Simulation summary

compound & symmetry & case & method & remark & result & observed \\
\hline
schafarzikite-type NiSb$_2$O$_4$ & - & - & r2SCAN+U+rVV10 & - & K$_0$ 69 GPa & - \\
zirconium triselenide & P2$_1$/m, no. 11 & - & vdW-DF-cx & - & layer exfoliation energy 22.3 meV/Å^2; depth of the highest occupied state below the vacuum level in an isolated layer 5.306 eV; isolated-layer net areal moment density m/A 0 μB per nm²; calculated smallest direct bandgap minus fundamental bandgap of an isolated layer 0.25 eV; calculated band gap increase from bulk to freestanding monolayer 0.25 eV & - \\
(11$\bar{1}$) Ag$_2$Al$_2$Te$_3$Se surface & C2, no. 5 & - & HSE06, as a correction to r2SCAN+rVV10 & - & HSE06 ionization potential of the most stable surface 5.76 eV; HSE06 electron affinity 3.57 eV & - \\
LiNdTiO$_4$ & P4/nmm, no. 129 & - & DFT-r2SCAN & 4f moments left out & change in total magnetic moment of the cell on removing one Li atom 0.00 μB & - \\
CaMnO3 & Pnma & - & DFT-r2SCAN & - & heat of formation -2.62 eV/atom & formation enthalpy -1238 kJ/mol (powder) \\
BaPt$_2$O$_6$ & P$\bar{3}$1m, no. 162 & - & DFT-r2SCAN & - & K$_0$ 96 GPa & - \\
(221) Heusler Rh$_2$CuSn surface & - & - & DFT-r2SCAN & - & γ$_{surf}$ 1.93 J m-2 & - \\
Bi$_8$Se$_7$ & P$\bar{3}$m1, no. 164 & - & r2SCAN+rVV10 & - & atomic volume 30.3 Å3/atom & - \\
InGaTe3 & Cc & - & DFT-r2SCAN & - & crystal density 5.44 g/cc; decomposition energy ΔE$_d$ (compound minus competing phases) 3 meV/atom; cohesive energy 2.84 eV/atom & - \\
CaPd$_2$Cu$_3$ & P6/mmm, no. 191 & - & DFT-r2SCAN & - & K$_0$ 116 GPa & - \\
Ca$_2$HfO$_4$ & Pbam, no. 55 & - & a hybrid's calculation of manganese's light (HSE06 ΔSCF on r2SCAN+U's structure, scaled to measurement) & - & photon energy of Mn(II) emission 1.599 eV & - \\
Ta$_2$V$_3$C$_4$ & C2/m, no. 12 & - & DFT (LDA) & - & heat of formation -0.60 eV/atom & - \\
OsMo$_7$Se$_{16}$ & P1, no. 1 & - & r2SCAN+rVV10 & - & K$_0$ 47 GPa & - \\
aluminum antimonide & F$\bar{4}$3m, no. 216 & - & r2SCAN+rVV10 & - & K$_0$ 57 GPa & bulk modulus 58.2 GPa \\
Rb$_2$MgZnF$_6$ & Fm$\bar{3}$m, no. 225 & - & DFT-r2SCAN & - & magnetic moment 0.00 μ_B/atom & - \\
Mn$_2$VO$_5$ & Pnma, no. 62 & - & DFT-HSE06 & - & calculated minimum direct band gap 2.26 eV & - \\
(10$\bar{1}$4) Bi$_2$AsTe surface & R$\bar{3}$m, no. 166 & - & r2SCAN+rVV10 & - & work function Φ 4.16 eV & - \\
CoNi$_3$Si$_4$ & P2$_1$/m, no. 11 & beryllium interstitial & DFT-r2SCAN & - & E$_b$ of one added Be atom -0.51 eV; change in cell volume induced by one extra beryllium atom 7.2 Å3; change in total cell magnetisation on addition of one beryllium atom 0.00 μB & - \\
AuRu$_{11}$O$_{48}$ & P1, no. 1 & - & r2SCAN+rVV10 & - & K$_0$ 16 GPa & - \\
K$_2$ZnGe$_2$O$_6$ & C222$_1$, no. 20 & - & perturbation theory for the dielectric response (r2SCAN) & - & high-frequency relative permittivity used in polaron modelling 2.83 & - \\
Sr$_{23}$PdSn$_4$O$_{32}$ & Cmmm, no. 65 & - & r2SCANh & - & atomic volume 17.0 Å3/atom & - \\
purple plague (AuAl$_2$) & - & - & DFT-r2SCAN & - & crystal density 7.70 g/cc; decomposition energy ΔE$_d$ (compound minus competing phases) -181 meV/atom; cohesive energy 4.01 eV/atom; DOS(E$_F$) 0.29 per eV per atom & density 7.71 g/cm³ (fcc, X-ray density from lattice constant) \\
(103) Sc$_4$As$_2$O surface & I4/mmm, no. 139 & - & r2SCAN+rVV10 & - & work function Φ 2.89 eV & - \\
defect chalcopyrite ZnGa2Te4 & I-4 & - & r2SCAN+rVV10 & - & K$_0$ 37 GPa & ZnGa2Te4 (alloy, I-42m): bulk modulus 39.8 GPa (295 K, diamond-anvil X-ray diffraction to 12.1 GPa) \\
ordered Mg$_{0.5}$Zn$_{0.5}$O & Pmc2$_1$, no. 26 & - & DFT-HSE06 & - & HSE06 Fermi surface complexity factor for electrons 1; HSE06 electron effective mass along the lightest direction 0.31 m_e; HSE06 conduction-band effective mass in the heavy-mass direction 0.33 m_e; assured n-type complexity factor calculated with the HSE06 hybrid functional 1; assured electron DOS mass m$_{de}$ calculated with the HSE06 hybrid functional 0.32 m_e; minimum vertical separation between the two lowest conduction bands near the CBM (HSE06, up to 5 eV) 4.13 eV & - \\
Cu$_3$VSe$_2$S$_2$ & Cmm2, no. 35 & - & DFT-HSE06 & - & heat of formation -0.67 eV/atom & - \\
pyrochlore neodymium stannate & - & - & DFT-HSE06 & 4f levels left out & calculated minimum direct band gap 4.45 eV & band gap 3.5 eV (pyrochlore) \\
LiNi$_3$Ga$_4$ & Im$\bar{3}$m, no. 229 & - & DFT-r2SCAN & - & K$_0$ 142 GPa & - \\
(310) Ti$_4$As$_3$ surface & I$\bar{4}$3d, no. 220 & - & DFT-r2SCAN & - & γ$_{surf}$ 1.32 J m-2 & - \\
La$_7$Ga$_{16}$ZrO$_{36}$ & P1, no. 1 & - & DFT-r2SCAN & the magnetic order is undecided & magnetic moment 0.02 μ_B/atom & - \\
(110) In$_2$GeTe surface & I$\bar{4}$2d, no. 122 & - & the study of adsorption in HSE06+D4 (starting from r2SCAN's structures) & - & adsorption energy ΔE_H calculated with HSE06+D4 0.18 eV & - \\
TlAgSe & Pnma, no. 62 & - & DFT-HSE06 & - & calculated minimum direct band gap 1.22 eV; calculated E$_g$ (with SOC) 0.91 eV & - \\